| Crystal | Space group | Case | Functional | Remark | Magnetic moment [μB/atom] | experimental value |
|---|---|---|---|---|---|---|
| AuNi7 | Fm-3m | - | LDA (VWN) | - | 0.49 | - |
| MnPt2 | Immm | - | DFT-PBEsol | not the ground state | 1.12 | - |
| CdNiC2O6 | R-3 | - | vdW-DF-cx | - | 0.20 | - |
| Fe3GaSi2 | P6/mmm | +0.8% biaxial strain in the (0001) plane | TM | - | 0.00 | - |
| Fe3Co4Ge | P4/mmm | at 2 GPa | LDA (VWN) | - | 1.77 | - |
| Fe6Ir2RhAu3 | C2/m | - | vdW-DF-cx | - | 1.67 | - |
| TaZrMn4 | F-43m | - | DFT (r2SCAN) | - | 0.92 | - |
| ZrCoPtZn | F-43m | on the lattice of ZrCoNiZn | PBEsol+SOC | - | 0.20 | - |
| Mn3ZnC | Pm-3m | - | DFT-PBEsol | doubtful: two programs disagree under PBEsol | 1.09 | saturation moment per atom = 0.948 μB (perovskite, printed per Mn atom) |
| Sc2MnOs2Sn | P-3m1 | - | r²SCAN+rVV10 | - | 0.51 | - |
| TiMnPb | P63/mmc | - | MS-PBEl | doubtful | 0.66 | - |
| BaCrSO | P21/m | - | DFT (r2SCAN) | - | 0.00 | - |
| MnZnGa | P4/nmm | - | r²SCAN-L | - | 0.89 | - |
| Co4Ni3Pt3Cu2 | I4/mmm | - | DFT-PBEsol | - | 0.82 | - |
| inverse Heusler Fe2CoGe | - | - | DFT-PBEsol | - | 1.25 | saturation moment per atom = 1.25 μB (polycrystal, 5 K, SQUID magnetometry at 5 T) |
| ZrMnZn4 | F-43m | - | hybrid DFT (HSE06) | - | 0.22 | - |